DFT results

When Si3N4 (beta, P63/m) is measured, the highest zone-centre phonon is 1045 cm⁻¹ (ceramic, 300 K, micro-Raman). With AM05, we obtain for γ-trisilicon tetranitride (space group Fd-3m) (remark: without LO-TO splitting) a highest optical phonon frequency at Γ of 957 cm-1.
Calculations on mercury monoxide (space group P3221) (+2.4% axial strain in the [0001] direction) with HSE06+D3 (remark: without LO-TO splitting) yield a highest optical phonon frequency at Γ of 637 cm-1.
As measured, unstrained NiMoO4 (P2/c) has a highest zone-centre phonon of 852 cm⁻¹ (polycrystal, 295 K, Raman spectroscopy). With DFT-PBEsol, we obtain for wolframite-type nickel(II) molybdate (-1.2% axial strain in the [100] direction) (remark: not the ground state; without LO-TO splitting) a highest optical phonon frequency at Γ of 789 cm-1.
Experimentally, unstrained GaSe (ε, P-6m2) has a highest zone-centre phonon of 307.8 cm⁻¹ (single crystal, 298 K, A1', highest Raman-active mode, Raman scattering). With rVV10, we obtain for δ-GaSe (space group P63mc) (-2% uniaxial strain along [1-100]) (remark: without LO-TO splitting) a highest optical phonon frequency at Γ of 291 cm-1.
Calculations on ZrTa2Rh9 (space group P-3m1) (-1% axial strain in the [11-20] direction) with DFT-PBEsol (remark: without LO-TO splitting) yield a highest optical phonon frequency at Γ of 259 cm-1.
With PET-MAD-S 1.6 (machine-learned potential), we obtain for CdPb3S3Se (space group R3m) (remark: without LO-TO splitting) a highest optical phonon frequency at Γ of 243 cm-1.
With DFT-PBEsol, we obtain for Ta2Nb2CN (space group P3m1) ((11-20) plane strained biaxially by +1%) (remark: without LO-TO splitting) a highest optical phonon frequency at Γ of 654 cm-1.
Calculations on Co2NiAl (space group P4/mmm) (-2% axial strain in the [110] direction) with DFT-PBEsol (remark: without LO-TO splitting) yield a highest optical phonon frequency at Γ of 381 cm-1.
With EAM (force field), we obtain for Ti4WCu3 (space group P4/mmm) (remark: without LO-TO splitting) a highest optical phonon frequency at Γ of 254 cm-1.
Calculations on Ru3PtAl4 (space group Pmmm) with DFT-PBEsol (remark: without LO-TO splitting) yield a highest optical phonon frequency at Γ of 354 cm-1.
In the lab, MgSiO3 (R-3) shows a highest zone-centre phonon of 802 cm⁻¹ (powder, 293 K, Raman spectroscopy). With DFT (r2SCAN), we obtain for MgSiO3 (space group Ibam) (remark: without LO-TO splitting) a highest optical phonon frequency at Γ of 1122 cm-1.
With DFT-PBEsol, we obtain for Fr2RbH3 (space group I4/mmm) (remark: without LO-TO splitting) a highest optical phonon frequency at Γ of 631 cm-1.
With rev-vdW-DF2, we obtain for PtSe2I6 (space group P-1) (remark: without LO-TO splitting) a highest optical phonon frequency at Γ of 212 cm-1.
With SevenNet-l3i5 (machine-learned potential), we obtain for V4NiPd (space group Cmmm) (remark: without LO-TO splitting) a highest optical phonon frequency at Γ of 257 cm-1.
Calculations on CoMnCr4Se8 (space group F-43m) with DFT (r2SCAN) (remark: not the ground state; without LO-TO splitting) yield a highest optical phonon frequency at Γ of 292 cm-1.
With HSE12s, we obtain for Y3PdZn2 (space group P-3m1) (remark: without LO-TO splitting) a highest optical phonon frequency at Γ of 170 cm-1.